First-principles data

compound; space group; method; volume [A^3/atom]; experiment
GaYSe2; R-3m; r2SCAN; 26.5; -
Bi2Al10Mn7; P4/nmm; r2SCAN; 16.5; -
BPSe2S2; C2; r2SCAN+rVV10; 23.5; -
Al2Tc2GeSi; C2; r2SCAN; 13.7; -
RhSiAs; P21/c; r2SCAN; 16.1; -
AgBaSF; Cmme; r2SCAN; 22.3; -
Pt3PrB; P4mm; r2SCAN; 16.6; volume = 16.15 Å³/atom (diffraction)
Zn2OsH6; P21/c; r2SCAN; 8.7; -
DyCa2Si3; Pnma; r2SCAN; 22.8; -
La4Sr3O9; P-3m1; r2SCAN; 16.9; -
beta-tin tungstate; -; PBE0; 18.0; SnWO4 (Pnna): volume = 13.65 Å³/atom (diffraction)
RhPrSi; P213; r2SCAN; 21.3; -
HfGeO4; I41/a; r2SCAN; 10.3; volume = 10.34 Å³/atom (diffraction)
ordered Ga0.5Al0.5Se; P-3m1; HSE06+D3; 23.7; -
yttrium thiophosphate; C2/m; r2SCAN+rVV10; 24.8; YPS4 (I41/acd): volume = 22.47 Å³/atom (diffraction)
sodium orthoborate; P21/c; r2SCAN+rVV10; 11.2; volume = 12.18 Å³/atom (diffraction)
Ir3AcB2; Cmcm; r2SCAN; 16.1; -
CuYC; P42/mmc; r2SCAN; 15.8; -
L1₀-ordered AuAg; -; r2SCAN; 17.4; -
PbNi2Er2; Cmmm; r2SCAN; 20.1; -
Ni12Sn3Te2; I-4m2; r2SCAN; 14.3; -
IrAc; Pm-3m; PBE; 25.6; -
CsPd3Te2; R-3m; r2SCAN+rVV10; 35.1; -
PdLi2O3; C2/m; r2SCAN+rVV10; 8.9; -
ScGeSbO6; P321; r2SCAN; 10.7; -
Cd3Br2; P-3m1; r2SCAN+rVV10; 31.1; -
Au9Y8Na2; I4/mmm; r2SCAN+rVV10; 23.2; -
Al3OsU2; P63/mmc; r2SCAN; 18.8; -
Na3AgO2; Ibam; r2SCAN; 14.4; volume = 14.74 Å³/atom (diffraction)
Au3Pd2Pr; Imm2; r2SCAN; 19.1; -
TiZnAc2O6; Fm-3m; r2SCANh; 12.6; -
cubic perovskite potassium magnesium chloride; -; r2SCAN+rVV10; 24.1; -